How well do first-principles methods describe Ce3Au3Sb4 (I-43d)?

Band gap. Calculations give 0.27 eV with r2SCAN+rVV10 and 0.91 eV with HSE. In the lab it is 0.07 eV (polycrystal, optical reflectivity).